Computed values

We ran PBE+D3(BJ) on a sheet of In2GaAlSe6 (Cm) (1 layer) and found that its E_vac − E_VBM is 5.40 eV.
We ran DFT (PBE) on a slab model of the (001) surface of chromium monoboride (~7 Å thick, outermost Cr replaced by V) and found that its vacuum work function is 4.22 eV.
We ran DFT (PBEsol) on the Ga_{As}⁰ defect (next to 4 In) in In2GaAsSb2 (No. 6) (vs. pure elements, 24 atoms/cell) (remark: doubtful: it includes the strain energy of another functional's geometry) and found that its formation energy is 1.39 eV.
When a 2D slab of 1T-vanadium(IV) telluride (No. 164) (1L nanosheet) is calculated with DFT (LDA), the vacuum work function is 4.81 eV. As measured, VTe2 (P-3m1) has a work function of 4.7 eV (film, 1 layer, (001) face, 300 K, synchrotron photoemission).
When a (100)-oriented surface of Co2AgCu4 (No. 12) (thickness t = 5.3 Å) is calculated with DFT (PBE), the average nearest-neighbour interatomic distance is 2.475 Å, the film thickness measured between the outermost atomic centers is 4.581 Å and the shortest interatomic distance d_min is 2.243 Å.
We ran DFT (PBE) on Rb2Sc2Bi2S (I4/mmm) and found that its unit cell dimension a is 5.000 Å and its unit cell dimension c is 19.01 Å.
When a (100)-oriented surface of SrZnNF (No. 129) (thickness t = 5.5 Å) is calculated with DFT (PBEsol), the calculated energy gap is 0.76 eV.
We ran DFT (PBEsol) on the (111) surface of delta-TiH2 (Fm-3m) (12.8 Å film) and found that its electronic density of states near the Fermi level (within about 0.2 eV) is 0.720 states/eV per atom.
We ran hybrid DFT (HSE06) on a (001)-oriented surface of PtSnSe (No. 198) (thickness t = 12.7 Å) and found that its E_vac − E_VBM is 5.49 eV.
We ran revTPSS on the P_{C} defect (site 1 of 2) in Si5C4Ge (No. 119) (12.5% P-doped) and found that its electronic density of states near the Fermi level (within about 0.4 eV) is 0.159 states/eV per atom.
We ran DFT (PBEsol) on the Zn_{In} defect in silver indium ditelluride (No. 166) (substituted fraction x = 1/7) and found that its substitutional energy is 0.50 eV.
We ran DFT (LDA) on a (100)-oriented surface of TiNiGe (No. 62) (thickness t = 9.2 Å) and found that its vacuum work function is 3.21 eV.
We ran GFN1-xTB (tight binding) on Ga2Al2NP3 (No. 6) and found that its volume per atom is 19.7 Å3/atom.
When the Mn_{W} defect (site 1 of 2) in TaW2Mo2C5 (No. 156) (25% Mn-doped) is calculated with DFT (PBEsol), the electronic density of states near the Fermi level (within about 0.4 eV) is 0.345 states/eV per atom.
When a (101)-oriented surface of HfWO4 (No. 123) (thickness t = 8.6 Å) is calculated with DFT (PBEsol), the electronic density of states near the Fermi level (within about 0.2 eV) is 0.537 states/eV per atom.
When NiPtO4 (P2/m) is calculated with r2SCAN+rVV10 (remark: doubtful: it includes the strain energy of another functional's geometry), the mixing enthalpy with respect to P-3m1 NiO2 and P-3m1 PtO2 is 28.41 meV per atom.
We ran DFT (LDA) on yttrium monoaluminate (No. 167) and found that its calculated minimum vertical band gap is 5.087 eV.
We ran LAK on I substituting for Se (site 2 of 3) in a sheet of W2Mo2S5Se3 (11.1% I) and found that its total magnetization of the cell is 1 μB and its largest local spin magnetic moment μ_spin is 0.776 μB.
When the Sc_{Ta} defect in 1T-tantalum disulphide (11.1% Sc-doped) is calculated with r2SCAN+D3(BJ), the electronic density of states near the Fermi level (within about 0.4 eV) is 0.406 states/eV per atom.
We ran DFT (LDA) on 3C-carborundum (No. 216) and found that its volume per atom is 10.2 Å3/atom. When SiC (F-43m) is measured, the volume is 10.35 Å³/atom (diffraction).
When Si substituting for N (site 3 of 4) in Al2TaNbN4O2 (P1) (1 in 12) is calculated with DFT (PBE), the total magnetization of the cell is 1 μB and the largest local spin magnetic moment μ_spin is 0.183 μB.
When a (100)-oriented surface of PtPdGeSi (No. 31) (thickness t = 7.2 Å) is calculated with DFT (PBE), the γ_surf is 1.23 J/m^2.
When a (010)-oriented surface of titanium monosilicide (No. 65) (thickness t = 4.1 Å) is calculated with DFT (PBEsol), the electronic density of states near the Fermi level (within about 0.2 eV) is 0.561 states/eV per atom.
We ran DFT (PBE) on a (101)-oriented surface of strontium iron arsenide (No. 139) (thickness t = 11.3 Å) (remark: doubtful) and found that its γ_surf is 1.24 J/m^2.